Calculations on cubic FeRhPdGa in F4̄3m, No. 216 with PET-OMat-S (machine-learned potential) (remark: without LO-TO splitting) yield a highest Γ-point phonon frequency of 198 1/cm. With PET-MAD-S 1.6 (machine-learned potential), we obtain for Cs2CuRhF6 in Fm-3m (remark: without LO-TO splitting) a highest Γ-point phonon frequency of 402 1/cm. Calculations on monoclinic cesium uranyl chloride (Cs₂UO₂Cl₄) in C2/m, No. 12 (+2.25% biaxial strain parallel to (001)) with r2SCAN+D4 (remark: without LO-TO splitting) yield a highest Γ-point phonon frequency of 912 1/cm. Measurements on unstrained Cs2UO2Cl4 (C2/m) find a highest zone-centre phonon of 922 cm⁻¹ (infrared spectroscopy). With MACE-MPA-0 (machine-learned potential), we obtain for monoclinic CdSnZn₂O₄ in P2/m, No. 10 (remark: without LO-TO splitting) a highest Γ-point phonon frequency of 444 1/cm. With MACE-MPA-0 (machine-learned potential), we obtain for cubic La₃ZnO in Pm3̄m, No. 221 (remark: without LO-TO splitting) a highest Γ-point phonon frequency of 256 1/cm. Calculations on BaLuTe2Br in P4/mmm with PBEsol (remark: without LO-TO splitting) yield a highest Γ-point phonon frequency of 224 1/cm. Calculations on InCuAl2O4 in P-6m2 with PET-MAD-S 1.6 (machine-learned potential) (remark: without LO-TO splitting) yield a highest Γ-point phonon frequency of 774 1/cm. Calculations on monoclinic Ba₄NiAu in C2/m, No. 12 with HSE06 (remark: without LO-TO splitting) yield a highest Γ-point phonon frequency of 105 1/cm.